When HgCdC2O6 (R-3) is calculated with r²SCAN, the computed smallest direct gap is 2.682 eV.
When Na2MgSe2 (Ibam) is calculated with mBJ, the electron effective mass is 0.32 m0.
We ran TPSS on cubic SrRuO3 (Pm-3m) and found that its spin polarization around the Fermi energy is -20.41 %.
When ordered HgSe0.25Te0.75 (P-4m2) is calculated with Stillinger-Weber (force field), the B0 is 44 GPa.
Experiment gives Al (Fm-3m) a shear modulus of 26 GPa (fcc), a Young's modulus of 69 GPa (293 K), a Poisson's ratio of 0.33 (>99.5% pure) and a longitudinal speed of sound of 6.42 km/s (polycrystal, 295 K). We ran GGA-PBEsol on Al (Fm-3m) and found that its average DOS within approximately ±0.2 eV of the Fermi level is 0.403 states/eV per atom, its Fermi-surface average of vF is 14.15 10⁵ m/s, its modulus of rigidity (Hill average) is 31.19 GPa, its Young's modulus (Voigt–Reuss–Hill average) is 83.16 GPa, its VRH Poisson's ratio is 0.333 and its polycrystalline longitudinal sound velocity is 6.709 km s⁻¹.
We ran GGA-PBE on Zr2SnPtS8 (C2/m) and found that its unit-cell edge length a is 12.28 Å, its unit-cell edge length b is 7.373 Å, its lattice constant c is 7.343 Å, its theoretical density is 4.479 g/cm3, its mean nearest-neighbour (NN) spacing is 2.483 Å and its β (conventional cell) is 122.9 deg.
When LiAgGa2S4 (I-42m) ((001) plane strained biaxially by +1.2%) is calculated with HSE06@PBE, the computed smallest direct gap is 2.502 eV.
We ran MS2 on a sheet of CdSe and found that its conduction band minimum below the vacuum level is 4.5 eV.
When a sheet of Sn3PbO4 is calculated with PET-MAD-S 1.6 (machine-learned potential) (remark: without LO-TO splitting), the maximum zone-center phonon frequency (no LO-TO splitting) is 544 cm⁻¹.
We ran PET-MAD-S 1.6 (machine-learned potential) on K6TaNbSe8 (R3) (remark: without LO-TO splitting) and found that its maximum zone-center phonon frequency (no LO-TO splitting) is 321 cm⁻¹.
Experimentally, unstrained ScB2 (P6/mmm) has a volume of 10.08 Å³/atom (diffraction). When AlB2-type ScB2 (P6/mmm) (-0.5% uniaxial strain along [1-100]) is calculated with MACE-MPA-0 (machine-learned potential), the volume is 10 Å3/atom.
When ordered Sb2Se0.5Te2.5 (R-3m) is calculated with PBE+D3(BJ), the B0 is 40 GPa.